First-principles data

SOGGA run on NpOSe (100) surface (space group P4/nmm), 5.7 Å film (remark: doubtful: it includes the strain energy of another functional's geometry) finished: surface energy = 1.25 J/m2
v2-sregTM run on ZrVO4F (space group C2/m), hafnium at the vanadium position (Hf(V)), 1 in 4 finished: net spin moment of the cell = 1.006 μB, largest spin moment on one atom = 0.363 μB
r2SCAN meta-GGA run on CeCu2In (space group Fm-3m), neutral In vacancy, 32-atom cell finished: density of states within about 0.4 eV of the Fermi level = 0.770 states/eV per atom, spin polarisation near the Fermi level = 46.03 %, largest spin moment on one atom = 0.816 μB
r2SCAN meta-GGA run on CaScSe2 (100) surface (space group P4/nmm), 4.0 Å film finished: mean distance to the nearest neighbour = 2.677 Å, distance between the film's outermost nuclei = 2.602 Å, shortest distance between two atoms = 2.596 Å
DFT (PBEsol) run on NaAgCd2In2S6 (space group Pm) (remark: doubtful: the gap is so narrow that the bands may be inverted) finished: mean electron effective mass = 0.12 m_e
DFT-LDA run on CrMnFeNi5 (space group Immm) (remark: doubtful: it includes the strain energy of another functional's geometry) finished: formation energy = 0.01 eV/atom
SevenNet-0 (machine-learned potential) run on Li2NbVSe4 (space group P-6m2), (11-20) surface, 5.1 Å film finished: surface energy = 0.61 J/m2
HSE06 hybrid DFT run on Ca2Ir2GaAl (space group C2/c) finished: calculated band gap = 0.00 eV
r2SCAN meta-GGA run on In3AlN4 (space group P3m1) finished: calculated widest gap near the Fermi level = 0.317 eV, calculated gap between filled and empty levels = 0.317 eV
revTPSS run on MgGeN2 (magnesium germanium nitride) (space group I-42d), arsenic at the nitrogen position (AsN), 1 in 20 (remark: doubtful: it includes the strain energy of another functional's geometry) finished: substitution energy = 2.52 eV
PET-OMat-S (machine-learned potential) run on MgZnO2 (001) surface (space group I41/amd), 4.3 Å film finished: surface energy = 0.68 J/m2
HSE06 hybrid DFT run on MgAg3Zn3 (0001) surface (space group P63/m), 9.0 Å film finished: density of states within about 0.2 eV of the Fermi level = 0.364 states/eV per atom
HSE06 hybrid DFT run on K5AuBi2 (space group R-3m), Rb substituting for K (next to 6 Bi and 8 K), 1 out of 20 finished: substitution energy = 0.01 eV
r2SCAN+D3(BJ) run on β-gallium(II) sulfide, aluminum at the gallium position (AlGa), 1 in 16 finished: calculated widest gap near the Fermi level = 1.888 eV, calculated gap between filled and empty levels = 1.888 eV; vs expt.: undoped GaS (beta polytype, hexagonal, P63/mmc): band gap = 2.53 eV (300 K, photomodulated reflectance)
r2SCAN meta-GGA run on Ba2SrSb2 (space group P-3m1) finished: formation energy = -1.23 eV/atom
DFT (PBEsol) run on Y2IrGa3 (space group P63/mmc), silicon at the gallium position (SiGa), 1 in 18 finished: substitution energy = 0.17 eV
DFT (PBEsol) run on Ca3Au4 (space group R-3), zinc at the gold position (ZnAu) (site 1 of 3), 1 in 16 finished: density of states within about 0.4 eV of the Fermi level = 0.441 states/eV per atom
PET-OMat-S+D3(BJ) (machine-learned potential) run on Cu3P2O8 (space group R3), antimony at the phosphorus position (SbP) (site 2 of 2), 1 in 4 (remark: not the ground state) finished: substitution energy = 3.61 eV
r2SCAN meta-GGA run on PtGaAl4 (110) surface (space group I41/amd), 4.2 Å film finished: mean distance to the nearest neighbour = 2.494 Å, distance between the film's outermost nuclei = 2.698 Å, shortest distance between two atoms = 2.421 Å
HSE06 hybrid DFT run on IrF4 (iridium tetrafluoride) (space group Fdd2), (100) face, 14.0 Å film finished: electron affinity = 6.85 eV
SevenNet-l3i5 (machine-learned potential) run on Sc3InGaN5 (space group R3m), neutral vacancy on the nitrogen sublattice (VN) (site 4 of 5), 40-atom cell, from the pure elements finished: formation energy = 2.09 eV
HSE06 hybrid DFT run on In2Ga3As4Sb (space group I-4m2), neutral arsenic self-interstitial (As(i)), 30-atom cell finished: calculated gap between filled and empty levels = 0.000 eV
DFT (PBEsol) run on orthorhombic MnAl6, gallium at the manganese position (GaMn), 1 in 4 finished: density of states within about 0.4 eV of the Fermi level = 0.420 states/eV per atom
mBEEF run on full-Heusler YPd2Sn (110) surface, 4.7 Å film finished: work function = 3.37 eV
r2SCAN meta-GGA run on SnGe5 (space group Cmc21), (110) surface, 12.3 Å film, hydrogen-capped finished: electron affinity = 3.46 eV
r2SCAN+SOC run on Ti2Si3Nb2C7 (space group Cm), molybdenum at the niobium position (MoNb) (site 2 of 2), 1 in 6 (remark: doubtful: it includes the strain energy of another functional's geometry) finished: substitution energy = 0.98 eV
HSE06 hybrid DFT run on La2Cu2O5 (space group Pbam), Be substituting for Cu, 1 in 8 finished: density of states within about 0.4 eV of the Fermi level = 0.176 states/eV per atom
r2SCAN meta-GGA run on Sc2GaF9 (space group P-3m1) (remark: doubtful: two programs disagree under PBEsol) finished: mean electron effective mass = 4.37 m_e
r2SCAN meta-GGA run on ε-dititanium nitride (110) surface, 3.5 Å film finished: surface energy = 2.57 J/m2
HSE06 hybrid DFT run on Rh3In4 (0001) surface (space group R-3m), 14.5 Å film finished: calculated band gap = 0.00 eV
DFT (PBEsol) run on Ga4AlAsSb4 (space group R3m), indium at the aluminum position (InAl), 1 in 4 finished: substitution energy = 0.25 eV
DFT (PBEsol) run on PbCGe2Si6 (space group Cm) finished: formation energy = 0.26 eV/atom